r2SCAN meta-GGA gives PtNiAgAl3 (P4mm) a volume of 14.1 Å3/atom.
r2SCAN meta-GGA predicts that Ir2ZrSc (No. 65) has a volume of 17.2 Å3/atom.
r2SCAN+SOC gives RbCO3 (No. 167) a volume of 20.2 Å3/atom. As measured, RbCO3 (P21/c) has a volume of 15.37 Å³/atom (diffraction).
r2SCAN meta-GGA predicts that Au2Pd2Sr2Si3Ge (No. 5) has a volume of 19.5 Å3/atom.
SG4 predicts that CrB-type YGe has a volume of 22.0 Å3/atom.
MACE-MPA-0 (machine-learned potential) predicts that RuCrTiTa (No. 99) has a volume of 14.8 Å3/atom.
DFT (PBEsol) predicts that AlGaSb2 (No. 160) has a volume of 28.9 Å3/atom.
r2SCAN meta-GGA gives Mg4SnSe5 (Immm) a volume of 22.1 Å3/atom.
r2SCAN meta-GGA predicts that NbGaO4 (No. 119) has a volume of 12.2 Å3/atom. Measurements on NbGaO4 (C2) find a volume of 12.59 Å³/atom (diffraction).
MACE-MPA-0 (machine-learned potential) gives InMgI2Cl (No. 123) a volume of 33.5 Å3/atom.
AM05 predicts that B3N2P (No. 44) (+1.2% (100) biaxial strain) has a volume of 7.8 Å3/atom.
MACE-MPA-0 (machine-learned potential) gives Sn3C3Si2 (P3m1) a volume of 17.2 Å3/atom.
MS-B86bl gives YAl2 (P6/mmm) (-1% biaxial strain in the (0001) plane) a volume of 21.1 Å3/atom.
MS2 gives VWMoRu (F-43m) a volume of 14.4 Å3/atom.
optPBE-vdW predicts that La2SbSe (P4/mmm) has a volume of 32.3 Å3/atom.
r2SCAN meta-GGA predicts that Zn2TiO4 (Fd-3m) has a volume of 10.7 Å3/atom. Experimentally, Zn2TiO4 (P4322) has a volume of 10.81 Å³/atom (diffraction).
DFT (PBEsol) predicts that CaMgRh2N2 (Fmmm) has a volume of 14.2 Å3/atom.
MACE-MPA-0+D3(BJ) (machine-learned potential) predicts that IrCdRbBr4Cl2 (No. 5) (+1.2% (100) biaxial strain) has a volume of 32.7 Å3/atom.
HISS predicts that Zn3Pt (No. 123) has a volume of 14.6 Å3/atom.
mBEEF predicts that Cd2MgS2Te (No. 156) has a volume of 27.8 Å3/atom.
MACE-MPA-0 (machine-learned potential) gives Ga4Pt2ZrHf (No. 38) (at 16 GPa) a volume of 15.6 Å3/atom.
r2SCAN0 gives ScKS2 (R-3m) a volume of 22.9 Å3/atom. As measured, ScKS2 (R-3m) has a volume of 22.76 Å³/atom (292 K, diffraction).
HSE06 hybrid DFT gives In2HgCu2SeS4 (No. 8) a volume of 23.0 Å3/atom.
r2SCAN meta-GGA gives Nb3TiC4 (Cmmm) a volume of 11.0 Å3/atom.